DFT results

## orthorhombic Ag2CaSiSe4 [I222]
r2SCAN+D3(BJ) results
cell volume per atom: 23.7 Å³ per atom

## Ge6SSe4Te [P3m1]
HSE results
cell volume per atom: 23.6 Å³ per atom

## rhombohedral Al7P5Sb2 [R3m]
HISS results
cell volume per atom: 22.6 Å³ per atom

## In2Ge2O7 [Fd-3m]
r2SCAN+D3(BJ)-ATM results
cell volume per atom: 10.4 Å³ per atom
experiment: In2Ge2O7 (C2/m): volume = 12.54 Å³/atom (diffraction)

## monoclinic Bi4Se3STe2 [Pm]
r2SCAN+D3(BJ) results
cell volume per atom: 30.4 Å³ per atom

## orthorhombic BiSbIn2O6 [Pmn21], uniaxial strain ε = +1% along [001]
r²SCAN results
cell volume per atom: 13.7 Å³ per atom

## IrGe2 [Pnnm]
DFT-LDA results
cell volume per atom: 16.8 Å³ per atom

## orthorhombic InAgLiCl3 [Imm2]
MACE-MPA-0 (machine-learned potential) results
cell volume per atom: 25.1 Å³ per atom

## triclinic YLaO4 [P1]
HSE results
cell volume per atom: 14.2 Å³ per atom

## tetragonal NiCu5Pt2 [I4/mmm], -1% (100) biaxial strain
r2SCAN+SOC results
cell volume per atom: 12.2 Å³ per atom

## orthorhombic CaSO4 [Pmn21]
GGA-PBEsol results
cell volume per atom: 12.8 Å³ per atom
experiment: CaSO4 (Cmcm): volume = 12.73 Å³/atom (diffraction)

## Co2SiGe2 [P-3m1]
DFT-LDA results
cell volume per atom: 12.5 Å³ per atom